Computed values

TiO2 (Pmmn, #59) by MS1 → volume 12 Å³/atom [observed: TiO2 (P42/mnm): volume 10.38 Å³/atom (diffraction)]
NaBi2TaO6 (R3, #146), -3% biaxial strain in the (10-10) plane by SevenNet-l3i5 (machine-learned potential) → volume 15 Å³/atom
AlAuOSe (Cmme, #67) by HSE06 → heat of formation -1.0 eV per atom
Sn3Pb3S2Se4 (C2, #5) by PBEsol → K_0 56 GPa
Hg2InAlI4 (P1, #1) by r2SCAN → directional harmonic mean hole mass ⟨1/m_h*⟩⁻¹ 0.504 mₑ
K2CoF2Br2 (C2/m, #12), -1% biaxial strain in the (001) plane by PBEsol (remark: doubtful: the cell isn't fully relaxed; without LO-TO splitting) → highest phonon wavenumber at q = 0 (without LO–TO splitting) 465 1/cm
ReFePt (P3m1, #156) by PET-OMat-S (machine-learned potential) (remark: not the ground state) → lowest zone-centre optic mode frequency (negative when imaginary) 72.77 1/cm
SrCa3Au2Sb2 (P-4m2, #115) by PET-OMAD-S (machine-learned potential) → Hill shear modulus 25.13 GPa, E_Hill 63.89 GPa, highest zone-center phonon frequency of the computed cell 205.5 1/cm, energy of mixing ΔE_mix (reference states: Sr2AuSb and Ca2AuSb, both in space group Fm-3m) 7.626 meV per atom, Poisson's ratio from the Hill-averaged bulk and shear moduli 0.271, speed of sound (longitudinal, polycrystalline) 3.455 km s⁻¹